DFT results

* cubic KTaO3: GGA-PBE C33 415 GPa, C44 98.4 GPa, C66 98.4 GPa; vs experimental value: C44 = 109 GPa (at room temperature)
* orthorhombic LaScO3 (Pnma, no. 62): r²SCAN0 ΔHf -3.92 eV/atom
* otavite (CdCO3) (R-3c, no. 167): r²SCAN0 ΔHf -1.54 eV/atom; vs experimental value: formation enthalpy = -750.6 kJ/mol (otavite, 298 K)
* tetragonal CsO2: HSEsol ΔHf -0.87 eV/atom; vs experimental value: formation enthalpy = -289.5 kJ/mol (single crystal, 298 K)
* La4Ni3O10 (Cmce): HSEsol magnetic moment per atom 0.24 Bohr magnetons per atom
* CrAs (Pnma): r²SCAN C33 148 GPa, C44 98.8 GPa, C66 56.6 GPa
* tetragonal NdVO4 (I4_1/amd, no. 141): rev-vdW-DF2 (remark: without LO-TO splitting) ω_max(Γ) 875 cm-1; vs experimental value: highest zone-centre phonon = 871 cm⁻¹ (Raman)
* Cs3Cu2I5 (Pnma): PBE+D3 ΔHf -0.97 eV/atom
* chalcopyrite MnGeAs2, on the r2SCAN structure: HISS calculated smallest direct gap 2.25 eV
* Co3Al2Si3O12 (Ia-3d): r²SCAN0 calculated energy gap 6.75 eV
* half-Heusler ZrNiSn (F-43m, no. 216): vdW-DF-cx ΔHf -0.73 eV/atom
* orthorhombic In2Te3 (Imm2, no. 44), on the r2SCAN+rVV10 structure: G₀W₀@r²SCAN calculated smallest direct gap 1.18 eV; vs experimental value: In2Te3 (F-43m): smallest direct gap = 1.14 eV (298 K)
* C40 CrSi2: r²SCAN+D3 lattice parameter a 4.341 Å, c 6.283 Å; vs experimental value: a = 4.424 Å (hexagonal CrSi2 type)
* CsCl-type TiOs: PET-MAD (a learned potential that was trained on r²SCAN), at its own relaxed structure and not DFT's mean atomic volume 14.7 A^3/atom; vs experimental value: volume = 14.61 Å³/atom (diffraction)
* SrAuSi3 (I4mm): optB88-vdW longitudinal sound velocity 4.60 km/s, S-wave velocity VS 2.46 km/s, T_Debye 301 K; vs experimental value: Debye temperature = 410 K (polycrystal, calorimetric, low-temperature specific heat)
* tetragonal BaMoO4: r²SCANh mean atomic volume 16.7 A^3/atom; vs experimental value: volume = 16.67 Å³/atom (298 K, diffraction)
* alpha-Sb2O3: B3LYP mean atomic volume 21.2 A^3/atom; vs experimental value: volume = 17.34 Å³/atom (diffraction)
* tetragonal LaCuOSe (P4/nmm, no. 129): PBE0 lattice parameter a 4.058 Å, c 8.850 Å; vs experimental value: a = 4.067, c = 8.797 Å (powder, X-ray diffraction)
* bismuthinite (Bi2S3) (Pnma, no. 62): GGA-PBE (remark: without LO-TO splitting) ω_max(Γ) 288 cm-1
* orthorhombic Rb3Ti3O(PO4)3(P2O7) (Pca2_1, no. 29), on the r2SCAN structure: HSE calculated smallest direct gap 4.40 eV; vs experimental value: band gap = 3.54 eV (orthorhombic, UV-Vis diffuse reflectance)
* tetragonal GdAg2 (I4/mmm, no. 139): rVV10 m_spin(Gd) 6.98 μB
* Nd10OSe14 (I41/acd): rev-vdW-DF2 mean atomic volume 25.3 A^3/atom; vs experimental value: volume = 25.10 Å³/atom (293 K, diffraction)
* tetragonal MoSi2: r²SCAN bulk modulus K 219 GPa; vs experimental value: bulk modulus = 188.7 GPa (tetragonal, 298 K, about 95% dense, 5.966 g/cc)
* orthorhombic La2ZrS5 (Pnma, no. 62): vdW-DF2 calculated energy gap 1.28 eV